First-principles data

Within DFT (r2SCAN), NNi$_6$Y$_3$ in No. 12 is found to have a ρ of 7.06 g/cm³, an energy relative to the most stable decomposition products of 85 meV per atom, a cohesion energy of 5.09 eV atom⁻¹ and a total DOS at the Fermi energy of 0.61 per eV per atom. Within DFT (r2SCAN), I$_3$Li$_6$N in No. 225 is found to have a heat of formation of -0.99 eV atom⁻¹. Within r²SCAN+rVV10, Fe5AgSe2 in Cmcm is found to have a ρ of 6.74 g/cm³, an energy relative to the most stable decomposition products of 93 meV per atom, a cohesion energy of 4.25 eV atom⁻¹ and a total DOS at the Fermi energy of 0.36 per eV per atom. Within r²SCAN+rVV10, S$_5$SiTi$_2$ in No. 2 is found to have a heat of formation of -1.26 eV atom⁻¹. Within DFT (r2SCAN), PbW$_3$ in No. 223 is found to have a magnetic moment of 0.00 Bohr magnetons per atom. Within DFT (r2SCAN), a (21-30)-oriented CuLi$_6$N$_3$Ni$_2$ surface in No. 162 is found to have a surface formation energy of 0.60 J/m2. Within DFT (r2SCAN), BiInO$_3$ (bismuth indate) in No. 161 is found to have a bulk modulus K of 88 GPa. Within DFT (r2SCAN), Cu$_4$O in No. 47 is found to have a heat of formation of -0.27 eV atom⁻¹. Within derived from the RPA on the spins' coupling (on r²SCAN+U's orbitals), orthorhombic CoMoTeO6 in P21212, no. 18 is found to have a RPA stabilization energy of the lowest antiferro- or ferrimagnetic order over FM of 10 meV per magnetic atom. Within r²SCAN+DMFT at 600 K with a fixed double counting, paramagnetic, Mn3CoSi4 in R3 (double counting: fixed, bands: r2scan, kelvin: 600) is found to have a charge gap of the paramagnetic DMFT solution of 0.0 eV and a long-time local moment from DMFT of 0.45 Bohr magnetons. AsCoK in No. 129 was studied in r²SCAN+rVV10, where its G-modulus equals 12 GPa and its E equals 31 GPa. In$_2$Sn$_5$V$_3$ in No. 38 was studied in DFT (r2SCAN), where its ρ equals 7.19 g/cm³, its energy relative to the most stable decomposition products equals 169 meV per atom, its cohesion energy equals 3.43 eV atom⁻¹ and its total DOS at the Fermi energy equals 0.39 per eV per atom. Within r²SCAN+rVV10, Y2SbO5 in I4mm is found to have a volume of 14.5 Å3/atom. NiTe$_5$Zn$_3$ in No. 36 was studied in r²SCAN+rVV10, where its ρ equals 6.33 g/cm³, its energy relative to the most stable decomposition products equals 193 meV per atom, its cohesion energy equals 2.74 eV atom⁻¹ and its total DOS at the Fermi energy equals 0.38 per eV per atom. Within r²SCAN+rVV10, Ge$_2$P$_2$Zn in No. 1 is found to have a heat of formation of -0.21 eV atom⁻¹. Within r²SCAN+rVV10, Hf$_4$S$_5$ in No. 31 is found to have a volume of 18.4 Å3/atom. Fe$_2$O$_5$P in No. 141 was studied in r²SCAN+U, where its volume equals 11.3 Å3/atom. In the lab, Fe2O5P (C2/c) shows a volume of 11.10 Å³/atom (diffraction). CuFeO$_5$Rh$_2$ in No. 36 was studied in r²SCAN+U+rVV10, where its spin-spiral energy gain over the lowest collinear state equals 0.0 meV per magnetic atom, its spin-spiral turn angle between the closest neighbors that turn, measured from collinear alignment equals 0.00 degrees and its magnitude of the spin-spiral wave vector q equals 0 ° per nm. Within DFT (r2SCAN), AlO$_5$ScTi in No. 55 is found to have a magnetic moment of 0.00 Bohr magnetons per atom. Within r²SCAN+rVV10, Co$_2$RhSb$_3$ in No. 187 is found to have a ρ of 9.37 g/cm³, an energy relative to the most stable decomposition products of 88 meV per atom, a cohesion energy of 4.23 eV atom⁻¹ and a total DOS at the Fermi energy of 0.48 per eV per atom. Within derived from G0W0 from HSE06, BeO$_8$PdW$_2$ in No. 84 (start: HSE06) is found to have a G0W0 correction to the HSE06 band gap of 1.41 eV. Te$_3$ZnZr in No. 12 was studied in r²SCAN+rVV10 (remark: without spin-orbit coupling), where its theoretical band gap equals 0.08 eV. Within derived from diffusion Monte Carlo on cohesion (with LDA's fixed nodes) and from the RPA on formation and cohesion (on r²SCAN's orbitals), cristobalite-type BAsO4 in I-4 is found to have an amount by which the random phase approximation underestimates the cohesive energy of 0.32 eV atom⁻¹. SbSe$_4$Si in No. 12 was studied in r²SCAN+rVV10, where its heat of formation equals -0.32 eV atom⁻¹.